{"compound": "Sn3O4", "space_group": "P21/c", "system": "Zr_Sn defect (6-fold site), with 8.33% zirconium", "method": "HSE06+D3", "calculated widest gap near the Fermi level [eV]": 2.600, "calculated gap between filled and empty levels [eV]": 2.600, "experiment": "Sn3O4 (P21/c): band gap 2.61 eV (nanostructure, diffuse reflectance)"}
{"compound": "Ta5Nb3", "space_group": "P4/mmm", "method": "r2SCAN", "lattice constant a [Å]": 3.304, "lattice constant c [Å]": 13.23, "density [g/cm³]": 13.61, "mean distance to the nearest neighbour [Å]": 2.857, "shortest distance between two atoms [Å]": 2.856}
{"compound": "K2CaSn2S4", "space_group": "C2/m", "method": "SevenNet-l3i5 (machine-learned potential)", "remark": "without LO-TO splitting", "highest zone-center phonon frequency [cm-1]": 292}
{"compound": "Mg3Y2Cu", "space_group": "R-3m", "system": "Lu_Y defect, 1-in-8 replacement", "method": "SG4", "density of states within about 0.4 eV of the Fermi level [states/eV per atom]": 0.931}
{"compound": "V7Cr", "space_group": "I4/mmm", "system": "Nb_Cr defect, 1-in-4 replacement", "method": "HSE06", "density of states within about 0.4 eV of the Fermi level [states/eV per atom]": 1.113}
{"compound": "RbK2Bi(11-20) slab", "space_group": "P-6m2", "system": "9.3 Å thick", "method": "r2SCAN", "remark": "doubtful: the gap is so narrow that the bands may be crossed or inverted", "calculated band gap [eV]": 0.04}
{"compound": "YSc2N3", "space_group": "P-3m1", "system": "Zr_Sc defect, 1-in-8 replacement", "method": "r2SCAN", "lattice constant a [Å]": 3.283, "lattice constant c [Å]": 8.053, "mean distance from the doped site to its 6 nearest neighbours [Å]": 2.268, "change in volume per atom [%]": 0.073}
{"compound": "wolframite InTaO4", "space_group": "P2/c", "method": "HSE06", "lattice constant a [Å]": 4.836, "lattice constant b [Å]": 5.798, "lattice constant c [Å]": 5.164, "experiment": "a = 4.826, b = 5.775, c = 5.155 Å (wolframite, powder XRD, on the paper's own axes)"}
{"compound": "Mg2Zn3SSe4", "space_group": "Imm2", "method": "PBEsol", "volume [Å³/atom]": 23.1}
{"compound": "Hf3PdNi2Al3", "space_group": "P-62m", "method": "HSEsol", "density of states within about 0.4 eV of the Fermi level [states/eV per atom]": 0.289}
{"compound": "U3ReO12", "space_group": "Im-3m", "method": "HISS", "net magnetic moment [μB/atom]": 0.06}
{"compound": "Sc2NiZn3", "space_group": "R-3m", "system": "neutral Sc_Ni defect, 24-site supercell, all Δμ = 0 relative to the elemental phases", "method": "TM", "remark": "doubtful: it includes the strain energy of another functional's geometry", "formation energy [eV]": 0.96}
{"compound": "CdP2", "space_group": "Pna21", "system": "Au substituting for Cd, 1 in 8", "method": "HSE06", "remark": "doubtful: it includes the strain energy of another functional's geometry", "substitution energy [eV]": 1.27}
{"compound": "Zr10Si7", "space_group": "P-31m", "method": "r²SCAN+rVV10", "density of states within about 0.4 eV of the Fermi level [states/eV per atom]": 0.562}
{"compound": "In3Ga2AlSb6", "space_group": "Pmm2", "system": "Ge_Sb defect (site 5 of 6), 1-in-12 replacement", "method": "r2SCAN", "lattice constant a [Å]": 4.455, "lattice constant b [Å]": 4.421, "lattice constant c [Å]": 19.16, "mean distance from the doped site to its 4 nearest neighbours [Å]": 2.582, "change in volume per atom [%]": -1.815}
{"compound": "Ti7Sn4", "space_group": "R-3m", "method": "PET-OMAD-S (machine-learned potential)", "lowest optical phonon at the zone centre (negative if imaginary) [cm⁻¹]": 69.81}
{"compound": "C40 CrSi2", "space_group": "P6222", "system": "Bi_Si defect, 1-in-18 replacement", "method": "DD-r²SCANH", "remark": "doubtful: the k-mesh, or the interpolation on it, may be too coarse", "calculated gap between filled and empty levels [eV]": 0.131}
{"compound": "Fe3Ge2", "space_group": "R-3m", "method": "MACE-MPA-0 (machine-learned potential)", "remark": "without LO-TO splitting", "highest zone-center phonon frequency [cm-1]": 276}
{"compound": "Ta5VPt2", "space_group": "P-4m2", "system": "Pd_Pt defect, 1-in-8 replacement", "method": "r²SCAN+D3(BJ)-ATM", "density of states within about 0.4 eV of the Fermi level [states/eV per atom]": 0.841, "spin polarisation near the Fermi level [%]": 11.80, "net spin moment of the cell [μB]": 3.931, "largest spin moment on one atom [μB]": 1.255}
{"compound": "Pt2Au", "space_group": "P-3m1", "system": "(0001) surface, 20.9 Å film", "method": "PBEsol", "surface energy [J/m2]": 1.68}
{"compound": "Ti4SnN2O", "space_group": "P-6m2", "method": "PBEsol", "bulk modulus [GPa]": 192}
{"compound": "Sr2OTe", "space_group": "Cmcm", "system": "(110) surface, 12.2 Å film", "method": "MS-B86bl", "electron affinity [eV]": 1.99}
{"compound": "Ta2SnO6(010) slab", "space_group": "C2/m", "system": "7.7 Å thick", "method": "LDA", "electron affinity [eV]": 3.44}
{"compound": "FeSi-type RuSi", "space_group": "P213", "system": "Pd_Si defect, 1-in-16 replacement", "method": "PBEsol", "calculated gap between filled and empty levels [eV]": 0.000}
{"compound": "Li4Ba2SrCaBi4", "space_group": "C2/m", "method": "PET-OMat-S (machine-learned potential)", "transverse speed of sound in a polycrystal [km/s]": 1.936, "elastic Debye temperature [K]": 202.9}
{"compound": "high-temperature BaSiO3", "system": "Cr_Si defect, 1-in-8 replacement", "method": "r2SCAN", "net spin moment of the cell [μB]": 2}
{"compound": "ZrVPt6", "space_group": "P4/mmm", "system": "neutral Pt vacancy (next to 8 Pt and 4 Zr), 32-atom cell", "method": "r2SCAN", "remark": "doubtful", "net spin moment of the cell [μB]": 6.431}
{"compound": "beta-WP2", "system": "Sr_W defect, 1-in-12 replacement", "method": "r²SCAN+SOC", "remark": "doubtful: it includes the strain energy of another functional's geometry", "substitution energy [eV]": 3.01}
{"compound": "FeCo2Pt3Ni2", "space_group": "P4mm", "system": "(110) surface, 5.7 Å film", "method": "r2SCAN", "density of states within about 0.2 eV of the Fermi level [states/eV per atom]": 0.776, "spin polarisation near the Fermi level [%]": -62.06, "largest spin moment on one atom [μB]": 3.269}
{"compound": "SrFe2OSe2", "space_group": "Pmmn", "system": "Ba substituting for Sr, 1 in 4", "method": "r2SCAN", "remark": "not the ground state", "net spin moment of the cell [μB]": 32, "largest spin moment on one atom [μB]": 3.366}
{"compound": "CdTe", "method": "LDA", "calculated widest gap near the Fermi level [eV]": 0.444, "calculated gap between filled and empty levels [eV]": 0.444, "experiment": "band gap 1.44 eV (β, 300 K)"}
{"compound": "IrPtSn4", "space_group": "P4/mmm", "system": "Cu_Ir defect, 1-in-4 replacement", "method": "LDA", "remark": "doubtful: it includes the strain energy of another functional's geometry", "substitution energy [eV]": 1.39}